Simulation summary

Within r2SCAN+D3(BJ), W3VS6Se2 (space group P3m1) is found to have a volume per atom of 18.4 A^3/atom.
Within BEEF-vdW, Ba2TiO3H (space group Immm) is found to have a volume per atom of 15.7 A^3/atom.
Zn₄CaSr₃O₈ (space group Pm, monoclinic) was studied in r²SCAN, where its volume per atom equals 13.4 A^3/atom.
Within SevenNet-0 (machine-learned potential), CuNiY (space group Pmma, orthorhombic) ((100) in-plane biaxial strain of +1%) (remark: doubtful: it relaxed to a cell whose proportions differ from the given one's by over 8%) is found to have a volume per atom of 17.6 A^3/atom.
Within GGA-PBEsol, ZrMnO₃ (space group R3c, rhombohedral) ((0001) in-plane biaxial strain of +1.5%) is found to have a volume per atom of 12.0 A^3/atom.
CuBa₂O₃ (space group Immm, orthorhombic) (-1.2% axial strain in the [010] direction) was studied in GGA-PBEsol, where its volume per atom equals 16.5 A^3/atom.
Within rev-vdW-DF2, Sb₂STe₂ (space group Cm, monoclinic) (at 4.5 GPa) is found to have a volume per atom of 26.3 A^3/atom.
CuGe₂As₃ (space group Cc, monoclinic) (at 1 GPa) was studied in PET-OMAD-S (machine-learned potential), where its volume per atom equals 21.5 A^3/atom.
Within r2SCAN+D3(BJ), ReMoW₂Se₈ (space group Imm2, orthorhombic) ((010) in-plane biaxial strain of +3%) is found to have a volume per atom of 21.3 A^3/atom.
Within SevenNet-l3i5 (machine-learned potential), CsCl-type iron monoaluminide is found to have a volume per atom of 11.8 A^3/atom. In experiments on FeAl (Pm-3m), the volume is 12.32 Å³/atom (diffraction).
Within PET-MAD-S 1.6+D3(BJ) (machine-learned potential), S (space group Cmcm) (at 6 GPa) is found to have a volume per atom of 19.5 A^3/atom. Experiment gives S (Fddd) at ambient pressure a volume of 25.32 Å³/atom (diffraction).
Within r²SCAN, Hf2Ni4ZnGa (space group P-3m1) is found to have a volume per atom of 14.0 A^3/atom.
P₃Cl₁₄Br (space group I4/m, tetragonal) was studied in HSE06, where its volume per atom equals 28.5 A^3/atom.
Within rVV10, wurtzite zinc sulfide is found to have a volume per atom of 20.4 A^3/atom. Measurements on ZnS (P63mc) find a volume of 19.81 Å³/atom (diffraction).
AuS₂Cl (space group C222₁, orthorhombic) was studied in HSE06+D3, where its volume per atom equals 25.2 A^3/atom.
Zr₄BN₃ (space group Pm-3m, cubic) (at 4 GPa) was studied in PET-OMat-S (machine-learned potential), where its volume per atom equals 12.4 A^3/atom.
Within GGA-PBEsol, Nb₂Ag₂SeS₅ (space group Cm, monoclinic) is found to have a volume per atom of 18.2 A^3/atom.
Within GGA-PBEsol, PbHfO3 (space group I4/m) is found to have a volume per atom of 16.6 A^3/atom. Experimentally, PbHfO3 (Pbam) has a volume of 14.12 Å³/atom (diffraction).
Within MACE-MPA-0 (machine-learned potential), CoCuSb₂O₇ (space group C2, monoclinic) (at 8 GPa) is found to have a volume per atom of 11.7 A^3/atom.
CaTl2As2 (space group P63/mmc) was studied in PET-OMat-S (machine-learned potential), where its volume per atom equals 29.5 A^3/atom.
Within GGA-PBEsol, MnCa₂O₃ (space group Immm, orthorhombic) is found to have a volume per atom of 12.5 A^3/atom.
GaHf₆As₂ (space group P3, trigonal) was studied in MACE-MPA-0 (machine-learned potential), where its volume per atom equals 19.1 A^3/atom.
Mn5FePt2Ni8 (space group P-1) was studied in GGA-PBEsol, where its volume per atom equals 11.7 A^3/atom.
Within HSE06, rock salt strontium oxide ((110) in-plane biaxial strain of +3%) is found to have a volume per atom of 18.0 A^3/atom. In the lab, unstrained SrO (Fm-3m) shows a volume of 17.01 Å³/atom (diffraction).
Within SevenNet-0+D3(BJ) (machine-learned potential), Al₂AuCuTe₄ (space group I-4, tetragonal) (at 2 GPa) is found to have a volume per atom of 27.3 A^3/atom.
Within r²SCAN, Ga₂In₂SeTe₃ (space group R3m, rhombohedral) ((0001) in-plane biaxial strain of -2.4%) is found to have a volume per atom of 26.1 A^3/atom.
Within PET-OMat-S (machine-learned potential), Ni₅Fe (space group P4/mmm, tetragonal) ((001) in-plane biaxial strain of +2%) is found to have a volume per atom of 11.1 A^3/atom.
Co₂FeTi₂ (space group Immm, orthorhombic) was studied in EAM (force field), where its volume per atom equals 14.2 A^3/atom.
barium titanium selenide (space group P4mm, tetragonal) was studied in AM05, where its volume per atom equals 25.7 A^3/atom.
ZnZr4In5 (space group P4/mmm) was studied in r²SCAN, where its volume per atom equals 21.4 A^3/atom.
Pd₄CaO₈ (space group R-3m, rhombohedral) ((0001) in-plane biaxial strain of +3%) was studied in BEEF-vdW, where its volume per atom equals 15.1 A^3/atom.
Within r²SCAN, hexagonal tungsten carbide (space group P-6m2, hexagonal) (-2.4% axial strain in the [1-100] direction) is found to have a volume per atom of 10.3 A^3/atom. Measurements on unstrained WC (P-6m2) find a volume of 10.38 Å³/atom (diffraction).